{"formula": "Zr3TiPt4Si4", "sg": "Pm", "case": "+2% biaxial strain in the (001) plane", "xc": "PET-MAD-S 1.6 (machine-learned potential)", "average volume per atom [Å³ per atom]": 16.4}
{"formula": "ordered Al0.5In0.5GaO3", "sg": "P-3m1", "case": "(0001) biaxial strain, ε = +0.5%", "xc": "PBEsol", "average volume per atom [Å³ per atom]": 10.8}
{"formula": "ordered In0.75Ga0.25Se0.75S0.25", "sg": "P3m1", "xc": "SevenNet-l3i5+D3(BJ) (machine-learned potential)", "average volume per atom [Å³ per atom]": 27.6}
{"formula": "CCrP", "sg": "R-3m", "case": "1 GPa", "xc": "vdW-DF-C09", "average volume per atom [Å³ per atom]": 10.6}
{"formula": "ordered CdS0.5Se0.5", "sg": "P3m1", "xc": "revPBE+D3(BJ)", "average volume per atom [Å³ per atom]": 26.6}
{"formula": "GaIn2Lu", "sg": "P4/mmm", "xc": "PW91", "average volume per atom [Å³ per atom]": 22.7}
{"formula": "CuPt-ordered GaAlAs2", "sg": "R3m", "case": "+2% biaxial strain in the (0001) plane", "xc": "PW91", "average volume per atom [Å³ per atom]": 24.4}
{"formula": "H2OSn2", "sg": "C2/m", "case": "(010) biaxial strain, ε = +0.75%", "xc": "LDA", "average volume per atom [Å³ per atom]": 15.1}
{"formula": "LaLiSe8W2", "sg": "I-4", "xc": "PBEsol", "average volume per atom [Å³ per atom]": 26.3}
{"formula": "AsGaPTl", "sg": "R3m", "xc": "PBE", "average volume per atom [Å³ per atom]": 26.4}
{"formula": "BP", "sg": "P63/mmc", "case": "3 GPa", "xc": "rev-vdW-DF2", "average volume per atom [Å³ per atom]": 14.7, "lab value": "BP (F-43m) at ambient pressure: volume = 11.77 Å³/atom (diffraction)"}
{"formula": "zinc-blende BeSe", "sg": "F-43m", "xc": "PBEsol", "average volume per atom [Å³ per atom]": 16.9}